Calculated properties

crystal  space group  experiment  theory  remark  result
Co$_2$As$_2$O$_5$  P$\bar{1}$  -  r2SCAN+U  the magnetic order is undecided  largest atom-resolved magnetic moment 2.60 μ_B; volume magnetization μ$_{0M}$ 0.29 T; energy advantage of parallel spin alignment over the best alternative arrangement -3 meV per magnetic atom
Sr$_2$NiSi  P2$_1$/m  -  r2SCAN  the magnetic order is undecided  largest atom-resolved magnetic moment 0.17 μ_B; volume magnetization μ$_{0M}$ 0.00 T; absolute spin polarisation at the Fermi level 52 %; energy advantage of parallel spin alignment over the best alternative arrangement 3 meV per magnetic atom
CaLaCrTiO$_6$  Cm  -  r2SCAN  -  largest atom-resolved magnetic moment 2.32 μ_B; volume magnetization μ$_{0M}$ 0.00 T; energy advantage of parallel spin alignment over the best alternative arrangement -20 meV per magnetic atom
La$_3$AlSi$_2$  Cmcm  -  r2SCAN+rVV10  -  largest atom-resolved magnetic moment 0.08 μ_B; volume magnetization μ$_{0M}$ 0.00 T; absolute spin polarisation at the Fermi level 0.00 %; energy advantage of parallel spin alignment over the best alternative arrangement -6 meV per magnetic atom
Bi$_2$Cu(SeO$_3$)$_4$  P2$_1$/c  -  r2SCAN  the magnetic order is undecided  largest atom-resolved magnetic moment 0.67 μ_B; volume magnetization μ$_{0M}$ 0.04 T; energy advantage of parallel spin alignment over the best alternative arrangement 0.0 meV per magnetic atom
Sm$_6$SbO$_{12}$  R$\bar{3}$  -  r2SCAN  4f moments left out  largest atom-resolved magnetic moment 0.42 μ_B
CdMnSnO$_4$  P4$_1$22  -  r2SCAN+U  -  largest atom-resolved magnetic moment 4.22 μ_B; volume magnetization μ$_{0M}$ 0.00 T; energy advantage of parallel spin alignment over the best alternative arrangement -10 meV per magnetic atom
Na$_2$LiTiF$_6$  P2$_1$/c  -  r2SCAN+U  the magnetic order is undecided  largest atom-resolved magnetic moment 0.71 μ_B; volume magnetization μ$_{0M}$ 0.10 T; energy advantage of parallel spin alignment over the best alternative arrangement 0.0 meV per magnetic atom
Fe$_6$CoSi  R$\bar{3}$m  -  r2SCAN  -  largest atom-resolved magnetic moment 2.84 μ_B; volume magnetization μ$_{0M}$ 2.16 T; absolute spin polarisation at the Fermi level 20 %; energy advantage of parallel spin alignment over the best alternative arrangement 157 meV per magnetic atom
SrLaO$_2$(O$_2$)  Cm  -  r2SCAN  the magnetic order is undecided  largest atom-resolved magnetic moment 0.31 μ_B; volume magnetization μ$_{0M}$ 0.12 T; energy advantage of parallel spin alignment over the best alternative arrangement 0.0 meV per magnetic atom
CuMg$_{14}$ZnO$_{16}$  Cmmm  -  r2SCAN+U  the magnetic order is undecided  largest atom-resolved magnetic moment 0.70 μ_B; volume magnetization μ$_{0M}$ 0.04 T; energy advantage of parallel spin alignment over the best alternative arrangement -0.7 meV per magnetic atom
UIrAl  P$\bar{6}$2m  ordered moment = 0.93 μB (for U, give or take 0.1, at a low temperature, by neutron diffraction, on a single crystal), net moment = 0.32 μB/atom (at a low temperature, by magnetisation measurements, on a single crystal)  r2SCAN  -  largest atom-resolved magnetic moment 1.93 μ_B; volume magnetization μ$_{0M}$ 0.00 T; absolute spin polarisation at the Fermi level 0.00 %; energy advantage of parallel spin alignment over the best alternative arrangement -10 meV per magnetic atom